Calculations on B1 RbF (uniaxial strain ε = -1% along [001]) with r²SCAN yield an electron band mass of 0.47 m0. With PET-OMAD-S (machine-learned potential), we obtain for tetragonal Sc4ZrN5 (I4/m, no. 87) (remark: without LO-TO splitting) a highest Γ-point phonon frequency of 584 cm⁻¹. With GGA-PBEsol, we obtain for trigonal Na2TiF6 (P-31m, no. 162) a formation enthalpy of -3.18 eV atom⁻¹. With r²SCANh, we obtain for LiLuO2 (I41/amd) (+1.5% biaxial strain in the (110) plane) a computed E_gap of 5.38 eV. With HSE, we obtain for monoclinic CdHgS2 (Cm, no. 8) a computed E_gap of 1.14 eV. With SCAN, we obtain for CTe2 (P41212) (at 2 GPa) a computed E_gap of 0.00 eV. With GGA-PBEsol, we obtain for PbMgSSe (P2/m) a formation enthalpy of -0.81 eV atom⁻¹. Calculations on Sc4Au3Cu (P4/mmm) (+0.75% biaxial strain in the (001) plane) with vdW-DF-cx yield a computed E_gap of 0.00 eV. With PET-OMat-S (machine-learned potential), we obtain for rhombohedral AlCoF6 (R-3, no. 148) an incompressibility of 34 GPa. With r²SCAN+rVV10, we obtain for Ti4SnSe6Te4 (P3m1) a volumetric mass density of 5.649 g/cm^3, an average nearest-neighbor distance of 2.645 Å, an a-axis length of 3.707 Å, a c-axis lattice parameter of 31.96 Å and a mean distance between the titanium site and the 6 closest atoms of 2.651 Å. With r²SCAN+D3(BJ), we obtain for triclinic Hf2ZrSnS8 (P1, no. 1) a volumetric mass density of 5.023 g/cm^3, an average nearest-neighbor distance of 2.544 Å, an a-axis length of 8.643 Å, a b of 8.644 Å and a c-axis lattice parameter of 9.390 Å. With HSE, we obtain for trigonal LaCuCdAs2 (P3m1, no. 156) (remark: without LO-TO splitting) a highest Γ-point phonon frequency of 192 cm⁻¹. With rMS-RPBEl, we obtain for tetragonal ScPt2Cd (P4/mmm, no. 123) a formation enthalpy of -0.85 eV atom⁻¹. Calculations on B2AsSb (R3m) with GGA-PBEsol yield a cell volume per atom of 15.7 Å^3/atom. Calculations on TaNb5W4Al2 (I4mm) with GGA-PBEsol yield a formation enthalpy of -0.10 eV atom⁻¹. With LDA, we obtain for hexagonal Ga2TeSe (P63mc, no. 186) a computed E_gap of 0.30 eV. When GaTe0.5Se0.5 (alloy, monoclinic, C2/m) is measured, the band gap is 1.8 eV (nanostructure, photoluminescence). With PET-OMat-S+D3(BJ) (machine-learned potential), we obtain for C2H4O2SSe (Pc) (remark: without LO-TO splitting) a highest Γ-point phonon frequency of 3118 cm⁻¹. With LDA, we obtain for TiRuRhAl (F-43m) a N(E) within ~0.2 eV of EF of 0.069 states/eV per atom, a modulus of rigidity (Hill average) of 133.0 GPa, a Young's modulus E in the Hill approximation of 337.2 GPa, an elastic stiffness constant C11 of 434.1 GPa, an elastic stiffness constant C12 of 145.5 GPa and an elastic stiffness constant C44 of 126.0 GPa. Calculations on CuCo5 (Cmmm) with r²SCAN yield a N(E) within ~0.2 eV of EF of 0.702 states/eV per atom, a spin polarization ratio near the Fermi energy of -62.76 % and a highest spin magnetic moment among all atomic sites of 1.898 μ_B. With HSE, we obtain for cubic LiTaPtZn (F-43m, no. 216) a computed E_gap of 1.51 eV. Calculations on H6InGaN2F6 (Cm) (-2% biaxial strain in the (001) plane) with PET-OMat-S+D3(BJ) (machine-learned potential) yield an E_strain of 1.805 meV/atom and an average in-plane normal stress (+ tensile, − compressive) of -1.409 GPa. With SevenNet-l3i5 (machine-learned potential), we obtain for TaNbNi (Fmmm) an incompressibility of 210 GPa. Calculations on Ca2MgPt4Ge3 (P-4m2) with GGA-PBEsol yield a N(E) within ~0.2 eV of EF of 0.584 states/eV per atom, an elastic stiffness constant C11 of 119.3 GPa, an elastic stiffness constant C12 of 80.34 GPa, an elastic stiffness constant C13 of 113.8 GPa, an elastic stiffness constant C33 of 170.1 GPa and an elastic stiffness constant C44 of 37.83 GPa. Calculations on tetragonal Cd5OS4 (I-4m2, no. 119) with GGA-PBEsol yield a minimum optical phonon frequency ω_min at the Γ point (imaginary modes negative) of 36.80 cm⁻¹.